KLaHfSnO6 (space group F-43m) | MACE-MPA-0 (machine-learned potential) | mean atomic volume: 13.8 A^3/atom
HgCdSe2 (space group P3m1), under 2 GPa pressure | RPBE | calculated energy band gap: 0.00 eV
Ge3Si3N8 (space group R3), (10-10) plane strained biaxially by +1% | PET-OMat-S (machine-learned potential) | mean atomic volume: 10.8 A^3/atom
boron arsenide (BAs) (space group P6_3/mmc), (0001) plane strained biaxially by +3% | r²SCAN+rVV10 (remark: without LO-TO splitting) | top zone-centre optical mode: 741 cm^-1 [experiment: unstrained BAs (zinc blende, F-43m): highest zone-centre phonon = 697.7 cm⁻¹ (single crystal, Raman spectroscopy)]
CdZnTe2 (space group P3m1), ε_[1-100] = -0.8%, uniaxial | PBEsol | average transverse strain: 0.246 %
GaIn3As3Sb (space group Pmm2) | MACE-MPA-0 (machine-learned potential) | incompressibility: 50 GPa
MoWRh3Co3 (space group P-4m2) | PBE | volumetric mass density: 12.15 g/cm^3 | mean nearest-neighbour distance: 2.620 Å | a-axis length: 3.729 Å | lattice parameter c: 7.522 Å | average distance from the Mo site to its 12 nearest neighbors: 2.667 Å
platinum diselenide (PtSe2), 2D slab, lattice parameters set to ZrSe2 values | HSEsol | calculated minimum direct energy gap: 1.997 eV
Na4HgP2 (space group R-3m) | rev-vdW-DF2 | electron effective mass: 0.21 m₀
AlGaP2 (space group P4/mmm) | SevenNet-l3i5 (machine-learned potential) | incompressibility: 93 GPa
WMoS4, 2D slab | vdW-DF-cx | formation energy: -1.03 eV/atom
Pb7S2Se5 (space group Immm) | PBE | volumetric mass density: 7.761 g/cm^3 | mean nearest-neighbour distance: 3.053 Å | a-axis length: 4.352 Å | cell parameter along the b axis: 6.160 Å | lattice parameter c: 30.48 Å | average distance from the Pb site to its 6 nearest neighbors: 3.079 Å
Hg3SSeTe (space group Imm2) | PBE (remark: doubtful) | formation energy: -0.04 eV/atom
Cu3Au-type PtNi3 | EAM (force field) | mean atomic volume: 11.4 A^3/atom
Cs2InBiCl6 (space group P4/mmm), [110], [001] shear strain component = +1.5% | PBEsol | total energy per atom referenced to zero strain: 0.001 meV atom⁻¹ | shear stress component: 0.049 GPa
OsSnSe (space group Pmn21), on the lattice of OsSnS | GW (G0W0@PBE) | calculated energy band gap: 0.89 eV
B1 hafnium carbide, (110) plane strained biaxially by -3% | PBE+SOC | electronic density of states near the Fermi level (within about 0.2 eV): 0.134 states/eV per atom
PbGe3 (space group P63mc) | PET-OMat-S (machine-learned potential) | lowest zone-center optical phonon frequency (negative if imaginary): 26.63 cm^-1
InTe (space group C2/m), -1.5% biaxial strain in the (001) plane | PBE+D3(BJ) | longest Te bond length in the first coordination shell: 2.906 Å | lattice strain perpendicular to the (001) planes: 3.134 %
CsKClI (space group R3m) | PBE (remark: without LO-TO splitting) | top zone-centre optical mode: 110 cm^-1
TiVGe2 (space group R-3m) | r²SCAN | electronic density of states near the Fermi level (within about 0.2 eV): 0.767 states/eV per atom | mean magnitude of the group velocity on the Fermi surface: 2.580 10⁵ m/s
YSc2In3N6 (space group P3m1) | PBEsol | formation energy: -0.91 eV/atom
SnGe4Te5 (space group Cm) | MACE-MPA-0 (machine-learned potential) | arithmetic mean of the Voigt and Reuss shear moduli: 13.87 GPa | polycrystalline Young's modulus (Hill): 35.84 GPa | polycrystalline Poisson's ratio ν (Hill average): 0.292 | polycrystalline longitudinal sound velocity: 2.836 km s⁻¹ | speed of sound (shear waves, polycrystal): 1.537 km s⁻¹ | elastic Debye temperature θD: 165.0 K
beta-BaCu2S2, uniaxially strained by +2% along [100], zero transverse strain | PBE+D3 (remark: without LO-TO splitting) | top zone-centre optical mode: 283 cm^-1